VRh3Ge2 [Pmn21] by r2SCAN → average volume per atom 14.2 Å³/atom
ordered Cs₀.₂₅Rb₀.₇₅F [#221] by r2SCAN+rVV10 → average volume per atom 23.1 Å³/atom
LiCuMnS₂ [#11] by PBE → average volume per atom 16.4 Å³/atom
NiFeBr₄ [#4] by r2SCAN+U+rVV10 → average volume per atom 24.6 Å³/atom
KPbF₃ [#161] by r2SCAN+rVV10 → average volume per atom 18.6 Å³/atom
GdWRu₄Si₃ [#129] by r2SCAN → average volume per atom 15.4 Å³/atom
Ca₂FeO₃Br [#129] by r2SCAN+U → average volume per atom 15.8 Å³/atom
Na₃VO₄·3H₂O [#146] by r2SCAN+U+rVV10 → average volume per atom 9.2 Å³/atom
K₂PdTe [#194] by PBE → average volume per atom 31.1 Å³/atom
RbCdAuS2 [Pcca] by r2SCAN+rVV10 → average volume per atom 26.6 Å³/atom; vs measured: volume = 27.03 Å³/atom (diffraction)
PaMnSi₃ [#107] by r2SCAN → average volume per atom 15.9 Å³/atom
RbLuSe2 [R-3m] by PBE → average volume per atom 30.0 Å³/atom; vs measured: volume = 29.06 Å³/atom (153 K, diffraction)
ZrCuIn [F-43m] by PBE → average volume per atom 20.2 Å³/atom
LiAgMnTe₂ [#111] by r2SCAN → average volume per atom 26.9 Å³/atom
gold monochloride (AuCl) [#63] by r2SCAN+D4 → average volume per atom 24.3 Å³/atom
Sc3RhSi3 [C2/m] by r2SCAN → average volume per atom 17.4 Å³/atom
Sc2NiAs [P21/m] by r2SCAN → average volume per atom 17.7 Å³/atom
Ba₅SrO₂(CO₄)₂ [#26] by r2SCAN → average volume per atom 15.7 Å³/atom
CaLaCuO4 [I4mm], no spin by r2SCAN → average volume per atom 12.5 Å³/atom
BaCrHO₂ [#63] by PBE → average volume per atom 12.9 Å³/atom
SrCo₁₂B₆ [#166] by r2SCAN → average volume per atom 10.0 Å³/atom
MnPdAs [F-43m] by PBE → average volume per atom 17.9 Å³/atom
KPbLuF₆ [#38] by PBE → average volume per atom 15.2 Å³/atom
Sc2W3C5 [P63/mmc] by PBE → average volume per atom 11.0 Å³/atom